First-principles data

GdPd3 in Pm-3m by r2SCAN (remark: the magnetic order is undecided) → saturation magnetic polarisation J_s 1.19 T, abs(P(E_F)) 3 %, energetic preference for ferromagnetism over the lowest-lying alternative ordering -1 meV per magnetic atom [measured: saturation moment per atom 1.75 μB (cubic AuCu3 type, 1.8 K, isothermal magnetisation)]
nickel chromite in Imma, no. 74 by r²SCAN+U (remark: the magnetic order is undecided) → saturation magnetic polarisation J_s 0.00 T, energetic preference for ferromagnetism over the lowest-lying alternative ordering -50 meV per magnetic atom [measured: NiCr2O4 (spinel, Fd-3m): saturation moment per atom 0.0471 μB (4 K)]
silver chromium disulfide in R3m, no. 160 by r2SCAN → saturation magnetic polarisation J_s 0.00 T, energetic preference for ferromagnetism over the lowest-lying alternative ordering -3 meV per magnetic atom